Calculated properties

Q: What does vdW-DF2 give for pyrochlore Nd2Zr2O7?
A: The cell volume per atom is 14.8 Å³ per atom.
In experiments on Nd2Zr2O7 (Fd-3m), the volume is 13.86 Å³/atom (diffraction).

Q: What does PET-MAD (a learned potential that was trained on r2SCAN), at its own relaxed structure and not DFT's give for AlB2-type LuB2?
A: The cell volume per atom is 11.0 Å³ per atom.
As measured, it has a volume of 11.26 Å³/atom (diffraction).

Q: What does BLYP give for dhcp La?
A: The cell volume per atom is 40.0 Å³ per atom.
Experimentally, it has a volume of 37.42 Å³/atom (diffraction).

Q: What does r2SCAN meta-GGA give for Li2MoO3(TeO3) (space group P21/c)?
A: The cell volume per atom is 12.2 Å³ per atom.
Measurements on it find a volume of 12.17 Å³/atom (293 K, diffraction).

Task: estimate the DFT (PBE) result for Pb3O4 (lead oxide) (space group P42/mbc).
Answer: cell volume per atom 19.8 Å³ per atom
When it is measured, the volume is 18.20 Å³/atom (293 K, diffraction).

Q: What does r2SCAN meta-GGA give for D88 Zr5Si3?
A: The cell volume per atom is 19.3 Å³ per atom.
In the lab, Zr5Si3 (P63/mcm) shows a volume of 18.71 Å³/atom (diffraction).

Task: estimate the DFT (PBE) result for CsErZnTe3 (cesium erbium zinc telluride) (space group Cmcm).
Answer: cell volume per atom 37.2 Å³ per atom
Measurements on it find a volume of 35.01 Å³/atom (153 K, diffraction).

Task: estimate the revTPSS result for hexagonal ErSi2.
Answer: cell volume per atom 18.1 Å³ per atom

Q: What does MS2 give for L12 ScRh3?
A: The cell volume per atom is 14.7 Å³ per atom.
Measurements on it find a volume of 14.83 Å³/atom (diffraction).

Task: estimate the r2SCANh result for Sc5Pb3 intermetallic (space group P63/mcm).
Answer: cell volume per atom 24.1 Å³ per atom
Measurements on Sc5Pb3 (P63/mcm) find a volume of 23.90 Å³/atom (diffraction).

Q: What does B3LYP give for LaTe3 (lanthanum telluride) (space group Cmcm) (remark: it relaxed far from the starting structure)?
A: The cell volume per atom is 43.6 Å³ per atom.

Q: What does rVV10 give for Na2Be4(B2O5)(BO3)2 (space group P1)?
A: The cell volume per atom is 9.8 Å³ per atom.

Task: estimate the HSEsol result for D022 VPt3 (space group I4/mmm).
Answer: cell volume per atom 14.4 Å³ per atom
When VPt3 (I4/mmm) is measured, the volume is 14.36 Å³/atom (diffraction).

Q: What does DFT (PBE) give for monoclinic TlGaSe2 (remark: it relaxed far from the starting structure)?
A: The cell volume per atom is 30.0 Å³ per atom.
In experiments on it, the volume is 28.00 Å³/atom (diffraction).

Q: What does r2SCAN meta-GGA give for Tl2Hg3Se4 (space group C2/c)?
A: The cell volume per atom is 29.3 Å³ per atom.
In the lab, it shows a volume of 27.26 Å³/atom (293 K, diffraction).

Q: What does DFT-LDA give for wolframite-type MgWO4 (space group P2/c)?
A: The cell volume per atom is 10.6 Å³ per atom.
As measured, it has a volume of 10.98 Å³/atom (diffraction).

Q: What does revPBE+D3 give for L10 PtHg?
A: The cell volume per atom is 17.1 Å³ per atom.
In the lab, it shows a volume of 16.88 Å³/atom (diffraction).

Q: What does LAK give for Th2Se5 (thorium selenide) (space group Pbcn)?
A: The cell volume per atom is 25.8 Å³ per atom.
When Th2Se5 (Pbcn) is measured, the volume is 24.07 Å³/atom (diffraction).

Q: What does MS2 give for Ni3B (nickel boride) (space group Pnma)?
A: The cell volume per atom is 9.1 Å³ per atom.
In experiments on it, the volume is 9.48 Å³/atom (293 K, diffraction).

Task: estimate the r2SCAN+rVV10 result for Cu3CdTi4O12 (space group Im-3).
Answer: cell volume per atom 10.0 Å³ per atom
Experiment gives it a volume of 10.09 Å³/atom (diffraction).

Q: What does r2SCAN+D4 give for Ba3Sr2Ti5O15 (barium strontium titanium oxide) (space group C2/m)?
A: The cell volume per atom is 12.3 Å³ per atom.

Q: What does PBE+D3 give for X2-Y2SiO5 (space group C2/c)?
A: The cell volume per atom is 13.4 Å³ per atom.
Experimentally, it has a volume of 13.83 Å³/atom (diffraction).

Q: What does SCAN give for A-type Pr2O3 (space group P-3m1)?
A: The cell volume per atom is 15.8 Å³ per atom.
In the lab, Pr2O3 (P321) shows a volume of 15.40 Å³/atom (diffraction).

Task: estimate the rev-vdW-DF2 result for α-Ce3Al.
Answer: cell volume per atom 25.1 Å³ per atom
Measurements on Ce3Al (P63/mmc) find a volume of 29.27 Å³/atom (diffraction).

Q: What does SCAN give for monoclinic ThC2?
A: The cell volume per atom is 15.6 Å³ per atom.
When it is measured, the volume is 14.69 Å³/atom (diffraction).

Q: What does DFT (PBEsol) give for SnP2S6 (space group R3)?
A: The cell volume per atom is 22.9 Å³ per atom.

Task: estimate the rVV10 result for NaBaP3O9 (space group P212121).
Answer: cell volume per atom 14.1 Å³ per atom
In experiments on it, the volume is 14.02 Å³/atom (diffraction).

Q: What does r2SCAN meta-GGA give for xenotime TbPO4?
A: The cell volume per atom is 12.1 Å³ per atom.
In the lab, it shows a volume of 12.18 Å³/atom (diffraction).

Task: estimate the r2SCAN+D3 result for sulvanite Cu3VS4 (space group P-43m).
Answer: cell volume per atom 18.9 Å³ per atom
Experiment gives Cu3VS4 (P-43m) a volume of 19.59 Å³/atom (diffraction).

Q: What does revPBE give for 1T-SnSe2 (space group P-3m1) (remark: it relaxed far from the starting structure)?
A: The cell volume per atom is 40.4 Å³ per atom.
Measurements on it find a volume of 25.73 Å³/atom (diffraction).

Task: estimate the optB86b-vdW result for WCl4 (space group C2/m).
Answer: cell volume per atom 23.1 Å³ per atom

Task: estimate the revPBE+D3 result for MgZn2-type HfMn2.
Answer: cell volume per atom 13.7 Å³ per atom
Experiment gives HfMn2 (P63/mmc) a volume of 14.79 Å³/atom (diffraction).